Computed values

Formula; Space group; System; measured; Theory; Remark; Result
PbSiGe2 (11-20); R3m, #160; slab thickness = 8.5 Å; -; GGA-PBE; -; electron work function 4.5 eV
zinc-blende InP (110); -; slab thickness = 12.6 Å; electron affinity 4.4 eV ((110) face, derived from the photoelectric threshold); optB86b-vdW; -; E_vac − E_CBM 4.4 eV
Ca2NCl (11-20); R-3m, #166; slab thickness = 5.4 Å; -; GGA-PBEsol; -; calculated band gap Eg 0.7 eV
Ga3Al2InN3P3; P31m, #157; -; -; r²SCAN; -; calculated electronic gap between occupied and empty levels 0.000 eV
Sb2S3; C2/m, #12; nanosheet, 2 layers thick; -; HSE06@PBE; -; E_vac − E_VBM 6.3 eV
Pb; Fm-3m; (001) surface, 7.4 Å film; Pb (fcc, Fm-3m): mean surface energy 0.56 J/m²; PW91; doubtful: it includes the strain energy of another functional's geometry; specific surface energy 0.4 J/m^2
SiGe2C2; Cm, #8; -; -; GGA-PBEsol; doubtful: it includes the strain energy of another functional's geometry; heat of formation 0.8 eV per atom
CoCuGa3; P3m1, #156; Zn at the Co position, 1 out of 6; -; GGA-PBE; -; "lattice constant a 4.158 Å; unit-cell edge length c 4.974 Å; ⟨d⟩ from the doped site to its 11 NNs 2.657 Å; relative change in mean atomic volume 2.133 %"
VFe2Co; P4/mmm, #123; -; -; PW91; doubtful: it includes the strain energy of another functional's geometry; heat of formation 0.0 eV per atom
Sr2HfTiO6 (100); I4/m, #87; slab thickness = 11.2 Å; -; GGA-PBEsol; -; "mean nearest-neighbor separation 2.046 Å; film thickness measured between the outermost atomic centers 10.41 Å; closest atom–atom distance 1.764 Å"
B20 NiSi; P213; -; -; WC; -; DOS within ~0.4 eV of EF 0.359 states/eV per atom
GaAl2AsSb2; P3m1, #156; Se at the Sb position (next to 1 Al and 3 Ga), 1 out of 8; -; PBE+D3(BJ); doubtful; "cell spin magnetic moment 0.255 μB; maximum local spin moment 0.033 μB"
Sr2PdO3 (010); Immm, #71; slab thickness = 6.0 Å; -; HSE; -; calculated minimum direct band gap 0.459 eV
In3GaSe3S; P3m1; neutral In-on-Se antisite (site 1 of 3), 32-atom cell, from the pure elements; -; PBE+D3(BJ); doubtful; formation energy 2.5 eV
ZrTi3S8; Cm; -; -; GGA-PBEsol; -; heat of formation -1.2 eV per atom
Fe3O4; I41/amd, #141; Cu at the Fe position (4-fold site), 1 out of 12; -; r²SCAN; -; substitution energy E_sub 1.7 eV
Ti2NbAl9; P-1, #2; neutral Al monovacancy (site 2 of 4), 24-site supercell, all Δμ = 0 relative to the elemental phases; -; GGA-PBE; doubtful: it relaxed to a cell whose proportions differ from the given one's by over 8%; formation energy 2.7 eV
Zr2BC; R-3m; (10-10) surface, 3.9 Å film; -; WC; -; calculated band gap Eg 0.0 eV
HfZrCN; R3m, #160; -; -; GGA-PBEsol; -; DOS within ~0.4 eV of EF 0.240 states/eV per atom
InGa2Al3N6; P3m1; Zn substituting for Al (site 1 of 3), 1 in 9; -; GGA-PBEsol; -; "lattice constant a 3.207 Å; unit-cell edge length c 15.66 Å; ⟨d⟩ from the doped site to its 4 NNs 2.043 Å; relative change in mean atomic volume 0.606 %"
ordered Ge0.1Si0.9; R3m, #160; Mg at the Si position (site 4 of 9), 1 out of 36; -; GGA-PBEsol; -; calculated electronic gap between occupied and empty levels 0.000 eV
ZrSn3S8; R-3m; -; -; HSE06@PBE; -; "calculated max. energy gap near EF 1.521 eV; calculated electronic gap between occupied and empty levels 1.521 eV"
zinc-blende GaAs (110); F-43m, #216; slab thickness = 10.2 Å; ionisation energy 5.47 eV ((110) face, 300 K, photoelectric threshold); GGA-PBE; -; E_vac − E_VBM 4.9 eV
WMo3Se8; Pmm2; neutral Se-on-Mo antisite (site 2 of 3), 24-atom cell; -; LDA; doubtful; "cell spin magnetic moment 0.369 μB; maximum local spin moment 0.061 μB"
HInO2 (100); Pmn21, #31; slab thickness = 6.6 Å; -; AM05; -; E_vac − E_CBM 4.9 eV
Ru2GeSi; P21; (100) surface, 9.6 Å film; -; GGA-PBE; -; electron work function 4.6 eV
Zn3S2Se; R3; -; -; GGA-PBEsol; -; "lattice constant a 6.668 Å; unit-cell edge length c 18.96 Å"
B20 RuGe (001); -; slab thickness = 9.7 Å; -; GGA-PBE; doubtful: it includes the strain energy of another functional's geometry; specific surface energy 1.6 J/m^2
AuCu3Sn4; P-3m1, #164; -; -; PBE+D3(BJ); -; calculated band gap Eg 0.0 eV
BiSbSeTe2; C2/m, #12; -; -; PBE+D3(BJ); -; heat of formation -0.2 eV per atom
In3Al3P3Sb2As (10-10); P31m, #157; slab thickness = 18.9 Å; -; GGA-PBE; -; specific surface energy 0.2 J/m^2
AuAg3 (0001); P63/mmc, #194; slab thickness = 9.4 Å; -; GGA-PBEsol; doubtful; DOS within ~0.2 eV of EF 0.218 states/eV per atom